crystal; symmetry; case; theory; remark; work function Φ [eV]; measured
orthorhombic NiSiTi; -; (010)-oriented surface, 7.3 Å film; r²SCAN; -; 4.51; -
NiPtV; C2/c, no. 15; (001)-oriented surface, 10.7 Å film; AM05; -; 5.01; -
2H graphite (carbon); -; 2D form, 2 layers; r²SCAN; doubtful; 4.36; C (graphene, P63/mmc): work function 4.5 eV (monolayer, UPS)
gallium-I; -; (010)-oriented surface, 7.7 Å film; r²SCAN+D3(BJ); -; 4.44; Ga (Cmce): work function 4.12 eV (photoelectric)
LiC6; P6/mmm; (10-10) surface, 11.2 Å film; optB88-vdW; -; 5.84; -
HfWO4; -; (010) film, about 10 Å thick ({110} on the underlying tetragonal axes), with Se for the outermost O; PBEsol; -; 4.06; -
PdSe5Ta2; -; neutral V_{Pd} in a sheet, 32-atom cell; WC; -; 5.22; -
MoTaW; Fmm2, no. 42; (100)-oriented surface, 6.3 Å film; LDA; -; 4.32; -
fcc palladium; -; (111)-oriented surface, 13.4 Å film; PBEsol; -; 5.39; work function 5.67 eV ((111) face, from a review of measurements)
AlB2-type scandium diboride; -; (11-20)-oriented surface, 6.3 Å film; AM05; -; 3.52; work function 5 eV (single crystal, (11-20) face, synchrotron X-ray photoemission)
CGeSi2; P3m1, no. 156; (11-20)-oriented surface, 8.7 Å film; PBEsol; -; 4.86; -
rhombohedral antimony; -; (0001)-oriented surface, 7.4 Å film; PBE; -; 4.38; Sb (R-3m): work function 4.56 eV (approximate, photoelectric threshold)